Computed values

beta-brass (ZnCu)
functional: DFT-PBEsol
density: 8.690 g/cm³
mean distance to the nearest neighbour: 2.520 Å
lattice constant a: 2.910 Å
mean distance from the Cu site to its 8 nearest neighbours: 2.520 Å
experimental value: density = 8.32 g/cm³ (zhanghengite, calculated from X-ray cell), a = 2.95 Å (β' (β-brass), CsCl type, 298 K)

BaCdOS (space group Cmcm)
functional: DFT (r2SCAN)
lowest optical phonon at the zone centre (negative if imaginary): -34.26 cm⁻¹
mean electronic relative permittivity: 4.971
long-wavelength refractive index (mean over directions): 2.230

ZnCdSe2 (space group P3m1, No. 156)
functional: DFT (r2SCAN)
remark: doubtful: it includes the strain energy of another functional's geometry
formation energy: -0.77 eV/atom

Ga4PAs3 (space group I-42m, No. 121), (001) in-plane biaxial strain of -4.5%, no out-of-plane cell relaxation
functional: TASK
hole mass (harmonic mean over directions): 0.192 m_e

PbSnSeTe (space group R3m), at 1 GPa
functional: DFT-PBE
volume: 31.2 Å³/atom

Zn3Mg4O7 (space group R-3m, No. 166), +3% strain along the [1-100] axis, no transverse cell relaxation
functional: DFT (r2SCAN)
electron effective mass: 0.37 m_e

GaInSb2 (space group F-43m, No. 216)
functional: hybrid DFT (HSE06)
remark: doubtful: it includes the strain energy of another functional's geometry
energy relative to the P-4m2 order: 8.035 meV/atom

Ga3In2AlAs6 (space group Cm, No. 8), [001], [010] shear strain component = +2.4%
functional: DFT-PBE
energy relative to the unstrained cell: 1.616 meV/atom
shear stress: 0.855 GPa

CuPt-ordered Ga2PAs, -1.5% uniaxial deformation along [0001]
functional: DFT-PBE
lattice constant a: 3.988 Å
lattice constant c: 19.20 Å
density: 4.622 g/cm³
mean distance to the nearest neighbour: 2.400 Å
shortest distance from P to its first shell of neighbours: 2.366 Å
longest distance from P to its first shell of neighbours: 2.416 Å

Sn2Zn2Ba (space group P4/nmm, No. 129), biaxially strained by +1% in the (001) plane
functional: PET-OMat-S (machine-learned potential)
volume: 26.7 Å³/atom
experimental value: unstrained Sn2Zn2Ba (P4/nmm): volume = 24.92 Å³/atom (diffraction)

HfTi3Si4 (space group Pm)
functional: DFT-PBE
lattice constant a: 5.078 Å
lattice constant b: 3.680 Å
lattice constant c: 6.643 Å
density: 5.811 g/cm³
mean distance to the nearest neighbour: 2.513 Å
β of the conventional cell: 90.51 °

L12 Cu3Au (space group Pm-3m, No. 221)
functional: DFT-PBEsol
volume: 12.8 Å³/atom
experimental value: volume = 13.08 Å³/atom (diffraction)

ZrSiO4 (zirconium orthosilicate) (space group F-43m, No. 216)
functional: DFT (LDA)
lowest optical phonon at the zone centre (negative if imaginary): 26.29 cm⁻¹

Ge3Si (space group P-4m2), -2% biaxial strain in the (100) plane
functional: rVV10
volume: 22.5 Å³/atom

Sn6C5Ge (space group P31m, No. 157)
functional: MACE-MPA-0 (machine-learned potential)
elastic constant C44: 38.58 GPa
Poisson's ratio (Hill average): 0.326
Vickers hardness (empirical estimate): 6.499 GPa
longitudinal speed of sound in a polycrystal: 5.082 km/s
transverse speed of sound in a polycrystal: 2.582 km/s
elastic Debye temperature: 328.1 K

Hf4CN3 (space group Cmmm, No. 65), (001) in-plane biaxial strain of +1%, no out-of-plane cell relaxation
functional: rev-vdW-DF2
theoretical band gap: 0.00 eV

HgTe (mercuric telluride) (space group P3_221, No. 154)
functional: DFT-PBEsol
volume: 29.8 Å³/atom
experimental value: HgTe (F-43m): volume = 33.85 Å³/atom (diffraction)

MnNaSb (space group P4/nmm, No. 129), +2% uniaxial deformation along [110]
functional: DFT-PBEsol
lattice constant a: 4.350 Å
lattice constant c: 7.364 Å
density: 4.761 g/cm³
mean distance to the nearest neighbour: 2.857 Å
shortest distance from Sb to its first shell of neighbours: 2.691 Å
longest distance from Sb to its first shell of neighbours: 2.691 Å
experimental value: unstrained MnNaSb (Cu2Sb type, P4/nmm): density = 4.39 g/cm³ (measured density); unstrained MnNaSb (P4/nmm): a = 4.447 Å (powder, 24 K, neutron diffraction)

TaLaSr2As4 (space group C2/m, No. 12)
functional: DFT-PBE
mean distance from the As site to its first shell of neighbours: 2.714 Å

Sn2SSe, sheet
functional: DFT-PBE
electron affinity: 3.26 eV

GaZn2CuS4 (space group I-42m, No. 121), +2% strain along the [001] axis, no transverse cell relaxation
functional: HSE06+D3(BJ)
theoretical smallest direct gap: 2.595 eV

CoMn4Li7O12 (space group C2, No. 5), biaxially strained by +2% in the (001) plane
functional: PET-OMat-S (machine-learned potential)
remark: not the ground state
volume: 9.1 Å³/atom

Al2ZnSrAs (space group P3m1, No. 156)
functional: DFT-PBEsol
formation energy: -0.29 eV/atom

IrMn6Ge4 (space group R-3m, No. 166)
functional: DFT-PBE
largest spin moment on one atom: 2.490 μB

CaRuO3 (space group Pm-3m), on the lattice of CaSnO3
functional: DFT (LDA)
theoretical band gap: 0.00 eV
experimental value: unstrained CaRuO3 (Pnma): band gap = 0 eV (a metal, no gap)

MgSiN2 (magnesium silicon nitride) (space group P3m1, No. 156)
functional: GW (G0W0 from PBE)
theoretical smallest direct gap: 2.942 eV
experimental value: MgSiN2 (Pna21): smallest direct gap = 6.35 eV (film, optical transmittance)

InGa4As2Sb3 (space group I-4m2), +2.4% biaxial strain in the (001) plane
functional: DFT-PBE
theoretical band gap: 0.00 eV

TiZrHf2S8 (space group P2/m, No. 10), biaxially strained by -3% in the (001) plane
functional: PBE+D3(BJ)
energy relative to the unstrained cell: 21.63 meV/atom
mean in-plane stress, positive in tension: -5.713 GPa

In2Sc5N7 (space group R-3m, No. 166)
functional: MACE-MPA-0 (machine-learned potential)
lowest optical phonon at the zone centre (negative if imaginary): 64.79 cm⁻¹

Zn2SbAsO7 (space group C2/m, No. 12), in the Zn2VAsO7 lattice
functional: hybrid DFT (HSE06)
theoretical band gap: 3.23 eV

rock-salt vanadium monocarbide (space group Fm-3m, No. 225)
functional: DFT (r2SCAN)
remark: without LO-TO splitting
highest zone-center phonon: 534 cm-1

AlInSc2N4 (space group P4/mmm, No. 123), -1% uniaxial deformation along [001]
functional: DFT-PBEsol
theoretical band gap: 0.77 eV